Simulation summary

Task: estimate the DFT (PBEsol) result for Nd10OSe14 (space group I41/acd).
Answer: unit-cell edge length a 15.512 Å and cell length c 20.495 Å
In the lab, it shows a = 15.598, c = 20.629 Å (293 K, diffraction).

Task: estimate the r²SCAN+D3 result for inverse spinel NiFe2O4 (space group Imma) (remark: D3 may have made this false; without LO-TO splitting).
Answer: highest-frequency Γ mode without LO–TO splitting 680 cm-1
Measurements on NiFe2O4 (inverse spinel, Fd-3m) find a highest zone-centre phonon of 704 cm⁻¹ (single crystal, 300 K, polarized Raman spectroscopy).

Q: What does B3LYP give for β-Ga2O3 (space group C2/m) (on the r2SCAN structure)?
A: The calculated VBM–CBM gap is 4.49 eV.
Experiment gives it a band gap of 4.7 eV (β).

Task: estimate the r²SCAN0 result for bixbyite lanthana.
Answer: calculated smallest direct gap 6.04 eV
Measurements on La2O3 (C-form, Ia-3) find an optical gap of 5.6 eV (film, onset of strong absorption, UV absorption edge).

Task: estimate the BEEF-vdW result for LaRh (space group Cmcm).
Answer: volume 24.4 Å³ per atom

Q: What does r2SCAN meta-GGA give for BiCdO₂Cl (space group P2₁/m, No. 11)?
A: The volume is 19.0 Å³ per atom.
Measurements on it find a volume of 18.65 Å³/atom (293 K, diffraction).

Q: What does DD-RSH-CAM with spin-orbit coupling give for SrZrO3 (space group Pnma) (on the r2SCAN structure)?
A: The calculated VBM–CBM gap is 6.60 eV.

Q: What does optB88-vdW give for Cs₂ZnGe₃Te₈ (space group P2₁2₁2₁, No. 19)?
A: The volume is 36.7 Å³ per atom.
As measured, it has a volume of 35.86 Å³/atom (293 K, diffraction).

Task: estimate the revPBE+D3 result for wurtzite zinc(II) oxide (space group P6₃mc, No. 186) (remark: the highest polar mode's).
Answer: transverse optical phonon frequency at the Γ point 383 cm-1
As measured, it has a zone-centre TO phonon of 380 cm⁻¹ (wurtzite, A1, bulk, Raman).

Task: estimate the DFT (PBE) result for omeiite (OsAs2) (space group Pnnm).
Answer: volume 17.4 Å³ per atom
Experiment gives it a volume of 16.66 Å³/atom (298 K, diffraction).

Q: What does DFT (PBEsol) give for cubic trivanadium silicide?
A: The volume is 12.6 Å³ per atom.
When it is measured, the volume is 13.30 Å³/atom (diffraction).

Task: estimate the BLYP result for Pb₃Bi(PO₄)₃ (space group Cc, No. 9).
Answer: ΔHf -1.93 eV/atom